Computed values

At the HSE06 level, a neutral Li vacancy in Na3LiI4 [Cmmm] (32-atom cell) shows a calculated widest gap near the Fermi level of 4.775 eV and a calculated gap between filled and empty levels of 0.000 eV.
At the PBEsol level, a neutral missing N atom (v_N) (site 2 of 4) in Mg₂SnGeN₄ [Pc, #7] (32-atom simulation cell) shows a mean outward shift of the defect site's first shell of neighbours of 0.008 Å and a largest shift of a host atom of 0.177 Å.
At the r2SCAN level, a neutral Sn vacancy in LaSnSe [I4/mmm] (30-atom cell) shows a mean outward shift of the defect site's first shell of neighbours of -0.006 Å and a largest shift of a host atom of 0.084 Å.
According to SevenNet-0 (machine-learned potential), neutral antisite As on the P sublattice (As_P) (site 3 of 4) in ordered AlP₀.₅As₀.₅ [R3m, #160] (pure-element reservoirs, 48-atom supercell) has a formation energy of 0.29 eV.
At the r2SCAN+D3(BJ) level, Se-site P (P_Se) (site 7 of 8) in HfZrSn₂Se₈ [P3m1, #156] (1 of 32 replaced) shows a substitution energy of 2.24 eV.
According to PBEsol, LiRaAgAs₂ [I-4m2, #119] has a bulk modulus of 54 GPa.
According to PET-OMat-S (machine-learned potential), a (11-20)-oriented IrCo₃Ni₂ surface [P3m1, #156] (7.7 Å thin film) has a surface energy of 2.44 J/m2.
At the PBEsol level, a neutral Ni vacancy (11-fold site) in Pd3Ni3Ag2Sn4 [P2/m] (24-atom cell) shows a density of states within about 0.4 eV of the Fermi level of 0.395 states/eV per atom.
At the optB88-vdW level, a neutral missing I atom (v_I) (site 3 of 3) in ordered MgBr₀.₅I₁.₅ [Pm, #6] (24-atom simulation cell) shows a net spin moment of the cell of 1 μB and a largest spin moment on one atom of 0.039 μB.
According to LDA, Bi-site Pd (Pd_Bi) (site 2 of 2) in SrBi₂O₄ [C2/m, #12] (1 of 8 replaced) has a net spin moment of the cell of 0.999 μB and a largest spin moment on one atom of 0.396 μB.
According to HSE06, Pt₄Zn₃Ga [I4/mmm, #139] (remark: doubtful: it includes the strain energy of another functional's geometry) has a formation energy of -0.75 eV/atom.
According to HSE06, NdAl3B4O12 [R32] has a largest spin moment on one atom of 2.901 μB.
At the r2SCAN level, Au9In3Bi2Sb [R3] shows a formation energy of -0.06 eV/atom.
At the LDA level, Pt₂SSe₂Te [Cm, #8] shows a density of states within about 0.4 eV of the Fermi level of 0.245 states/eV per atom.
At the SOGGA level, a (11-20)-oriented ordered Hf₀.₇₅Ti₀.₂₅As surface [P3m1, #156] (7.4 Å thin film) shows a work function of 4.16 eV.
At the PBEsol level, neutral interstitial La (Laᵢ) in BaLaTe₂ [P6₃/mmc, #194] (32-atom simulation cell) shows a density of states within about 0.4 eV of the Fermi level of 0.581 states/eV per atom.
According to r2SCAN, Fe-site Os (Os_Fe) in CeFe₄B₄ [P4₂/n, #86] (12.5% Os-doped) has a lattice constant a of 7.047 Å, a lattice constant c of 3.813 Å, a mean distance from the doped site to its 4 nearest neighbours of 2.106 Å and a change in volume per atom of 3.313 %.
At the MACE-MPA-0 (machine-learned potential) level, Ga-site In (In_Ga) in GaAl₅ [P-3m1, #164] (1 of 4 replaced) shows a substitution energy of 0.53 eV.
According to r2SCAN+SOC, Hf₃PtAl₃Ge₂ [P-62m, #189] (remark: doubtful: it includes the strain energy of another functional's geometry) has a formation energy of -0.70 eV/atom.
When Ba2BiTaO6 (R-3) is measured, the band gap is 3.2 eV (film, 40 nm, optical absorption). At the DSH level, rhombohedral double perovskite Ba₂BiTaO₆ shows a calculated widest gap near the Fermi level of 4.303 eV and a calculated gap between filled and empty levels of 4.303 eV.
In the lab, MnRhP (P-62m) shows a saturation moment per atom of 1 μB (4.2 K, magnetization). At the PBEsol level, MnRhP [Pnma] shows a magnetic moment of 1.00 μB/atom.
At the PBEsol level, a (010)-oriented HfSiC₂ surface [Pmc2₁, #26] (12.4 Å thin film) shows an ionization potential of 3.80 eV.
At the r2SCAN level, a neutral Fe vacancy in Fe2Ni7 [P-31m] (27-atom cell) shows a density of states within about 0.4 eV of the Fermi level of 0.922 states/eV per atom, a spin polarisation near the Fermi level of -64.99 % and a largest spin moment on one atom of 3.151 μB.
According to r2SCAN+SOC, a (10-10)-oriented AuCu surface [R-3m, #166] (12.2 Å thin film) (remark: doubtful: it includes the strain energy of another functional's geometry) has a surface energy of 1.22 J/m2.
In the lab, BaIrIn2 (Cmcm) shows a volume of 25.71 Å³/atom (diffraction). At the r2SCAN+D3(BJ)-ATM level, BaIrIn₂ [Cmcm, #63] shows a volume of 25.8 Å³/atom.
According to HSEsol, a (010)-oriented CsNa₂H₃ surface [Immm, #71] (9.5 Å thin film) (remark: doubtful: it includes the strain energy of another functional's geometry) has a surface energy of 0.23 J/m2.
According to PBEsol, La2Ir4CuGa3 [P-4m2] has a density of states within about 0.4 eV of the Fermi level of 0.482 states/eV per atom.
According to MACE-MPA-0 (machine-learned potential), TiSi2O6 [Cc] has an energy of mixing from SiO2 and TiO2 in the C2/c structure of 16.60 meV/atom.
At the r2SCAN level, neutral interstitial Co (Coᵢ) in Co₉Se₈ [I4/mmm, #139] (34-atom simulation cell) (remark: doubtful) shows a density of states within about 0.4 eV of the Fermi level of 0.478 states/eV per atom, a spin polarisation near the Fermi level of 9.61 %, a net spin moment of the cell of 0.233 μB and a largest spin moment on one atom of 1.517 μB.
According to r2SCAN, TiMn₂Al [P4/mmm, #123] (remark: doubtful) has a lattice constant a of 4.113 Å and a lattice constant c of 3.237 Å.
According to PET-OMat-S (machine-learned potential), a neutral missing Hf atom (v_Hf) (next to 3 S) in Hf₃SSeTe₄ [P3m1, #156] (pure-element reservoirs, 36-atom supercell) (remark: doubtful: it includes the strain energy of another functional's geometry) has a formation energy of 4.21 eV.
Measurements on GaSe (P63/mmc) find a band gap of 2.0 eV. According to DD-r2SCANH, β-GaSe [P6₃/mmc, #194] has a calculated widest gap near the Fermi level of 2.147 eV and a calculated gap between filled and empty levels of 2.147 eV.